Calculated properties

ordered In0.5Al0.5N (C2/m, no. 12)
functional: HSEsol
calculated electronic band gap: 2.60 eV
experimental value: In0.5Al0.5N (alloy, wurtzite, P63mc): optical gap = 2.56 eV (film, sputtered on sapphire, degenerate n-type 10^20-10^21 cm-3, Burstein-Moss shifted)

Pd3Ge (Pm-3m, no. 221)
functional: DFT-PBE
cell parameter a: 3.932 Å
calculated density: 10.71 g/cm³
average distance from each atom to its closest neighbor: 2.780 Å

Ni4Hf4Ge7 (I4/mmm)
functional: DFT-PBE
formation enthalpy: -0.55 eV/atom

GeHf2O6 (C222), +2% biaxial strain in the (100) plane, other dimensions held
functional: PW91
calculated minimum direct band gap: 4.287 eV

1T-titanium(IV) selenide, (0001) biaxial strain, ε = -0.8%
functional: DFT-PBEsol
DOS within ~0.2 eV of E_F: 0.318 states/eV per atom
average Fermi velocity: 4.093 10⁵ m/s

Ni6FeMn (P4/mmm, no. 123), uniaxial strain ε = +2.4% along [001]
functional: MACE-MPA-0 (machine-learned potential)
volume: 11.4 Å³/atom

M'-lutetium orthotantalate, external pressure of 5 GPa
functional: SevenNet-l3i5 (machine-learned potential)
volume: 11.6 Å³/atom
experimental value: LuTaO4 (P2/c) at ambient pressure: volume = 11.92 Å³/atom (diffraction)

3C-carborundum
functional: DFT-PBEsol
G_Hill: 187.8 GPa
VRH-averaged elastic modulus E: 439.1 GPa
elastic tensor component C11: 390.2 GPa
elastic tensor component C12: 136.7 GPa
elastic tensor component C44: 244.4 GPa
experimental value: shear modulus = 192 GPa (zinc blende (3C, beta), quoted earlier experiment), Young's modulus = 480 GPa (β (3C), single crystal, whiskers, along whisker axis), C11 = 390 GPa (cubic), C12 = 142 GPa (β, single crystal, 298 K), C44 = 256 GPa (zinc blende (3C, beta), quoted earlier experiment)

GeInSbTe4 (R3m, no. 160), using the GeBiSbTe4 cell parameters
functional: rVV10
remark: doubtful
DOS within ~0.2 eV of E_F: 0.647 states/eV per atom

Sn2Ni3Mn3 (Pm, no. 6), uniaxial strain ε = -1.2% along [100]
functional: DFT-PBE
largest Mn–ligand distance in the first coordination shell: 2.965 Å
average lateral strain: 0.351 %

NbHf2TiSi4 (Pmmm, no. 47)
functional: DFT-PBE
DOS within ~0.2 eV of E_F: 0.518 states/eV per atom

LiZnN (F-43m)
functional: DFT-PBEsol
calculated electronic band gap: 0.86 eV
experimental value: band gap = 1.98 eV (photoacoustic spectroscopy)

CoCaCr4O8 (F-43m)
functional: DFT-HSE06
remark: not the ground state
net magnetization: 1.07 μB/atom

MoTa4C5 (R-3m, no. 166), under biaxial strain of +1.5% in the (10-10) plane, other dimensions fixed
functional: BLYP
DOS within ~0.2 eV of E_F: 0.380 states/eV per atom

MnCdTe2 (Cm, no. 8), (001) biaxial strain, ε = +0.75%
functional: DFT-PBEsol
volume: 32.0 Å³/atom

WTiCN (P3m1, no. 156), uniaxial strain ε = -3% along [0001]
functional: DFT-PBEsol
cell parameter a: 2.902 Å
unit-cell edge length c: 5.393 Å
calculated density: 10.88 g/cm³
average distance from each atom to its closest neighbor: 2.142 Å
minimum first-shell distance around C: 2.129 Å
largest C–ligand distance in the first coordination shell: 2.165 Å

Zn4Mg3S3Se4 (Imm2, no. 44), (001) biaxial strain, ε = -3%
functional: DFT-PBEsol
volume: 21.9 Å³/atom

CoCO3 (R-3c), no spin
functional: WC
remark: doubtful: it includes the strain energy of another functional's geometry
energy relative to the ferromagnetically initialized state: 456.4 meV per Co atom

Ga2AlP3 (I-4m2), on the lattice of Ga2AlAs3
functional: DFT-PBEsol
bulk modulus K: 48 GPa

GeSi3 (Fmm2)
functional: DFT-PBE
lowest zone-centre optic mode frequency (negative when imaginary): 124.6 cm^-1

NiAlLa2O6 (P4/mmm, no. 123), (001) biaxial strain, ε = +0.5%
functional: DFT-PBEsol
net magnetization: 0.02 μB/atom

Cu2NiRh2 (Immm, no. 71)
functional: DFT-PBEsol
calculated density: 10.69 g/cm³
average distance from each atom to its closest neighbor: 2.480 Å
cell parameter a: 2.630 Å
unit-cell edge length b: 3.630 Å
unit-cell edge length c: 12.75 Å
average of the 12 shortest interatomic distances from the Rh site: 2.604 Å

ferroelectric LiTaO3 (R3c), +1.2% biaxial strain in the (0001) plane
functional: DFT-PBEsol
cell parameter a: 5.201 Å
unit-cell edge length c: 13.67 Å
calculated density: 7.336 g/cm³
average distance from each atom to its closest neighbor: 1.951 Å
minimum first-shell distance around Li: 2.077 Å
largest Li–ligand distance in the first coordination shell: 2.295 Å
experimental value: unstrained LiTaO3 (R3c): a = 5.153, c = 13.767 Å (powder XRD), density = 7.456 g/cm³ (single crystal, congruent composition)

TlBPAs (R3m, no. 160), (11-20) biaxial strain, ε = -1%
functional: DFT-PBEsol
lattice strain Δd/d_0 of the (11-20) planes: 0.997 %

TaNbAsP (Cm)
functional: DFT-PBEsol
minimum first-shell distance around Ta: 2.502 Å
largest Ta–ligand distance in the first coordination shell: 2.619 Å

Bi3Sr2K5 (I4/mmm, no. 139)
functional: MACE-MPA-0 (machine-learned potential)
remark: without LO-TO splitting
highest-frequency Γ mode without LO–TO splitting: 119 cm^-1

GeSi2O6 (C2), on the lattice of SnSi2O6
functional: HSE06@PBE
calculated electronic band gap: 6.12 eV

ordered SnSe1.25S0.75 (Cm, no. 8), under biaxial strain of +2% in the (010) plane, other dimensions fixed
functional: LAK
remark: doubtful
hole eff. mass (directional harmonic avg.): 0.737 m₀

TaSc3O7 (C222_1, no. 20)
functional: DFT-PBE
cell parameter a: 7.304 Å
unit-cell edge length b: 10.10 Å
unit-cell edge length c: 7.143 Å
calculated density: 5.390 g/cm³
average distance from each atom to its closest neighbor: 2.029 Å
minimum first-shell distance around Ta: 1.905 Å

cubic antiperovskite Na3OI
functional: DFT-PBE
electron band mass: 0.27 m₀

ScYN2 (P2/m)
functional: PET-OMAD-S (machine-learned potential)
volume: 12.7 Å³/atom

ordered Cd0.5Zn0.5S (P3m1, no. 156)
functional: HSE06@PBE
calculated electronic band gap: 2.28 eV